DFT results

Q: What does DFT (PBE) give for gaspéite (NiCO3)?
A: The volume per atom is 9.2 Å³/atom.
As measured, it has a volume of 8.98 Å³/atom (diffraction).

Task: estimate the MS2 result for Pd2In3 (P-3m1).
Answer: volume per atom 19.7 Å³/atom

Task: estimate the r2SCAN+rVV10 result for rutile MnF2 (remark: in its own antiferromagnetic order).
Answer: total magnetic moment per atom 0.00 μ_B/atom

Q: What does vdW-DF-cx give for NaYbS2 (R-3m)?
A: The cell parameter a is 3.909 Å and the unit-cell parameter c is 19.755 Å.
In experiments on it, a = 3.901, c = 19.736 Å (diffraction).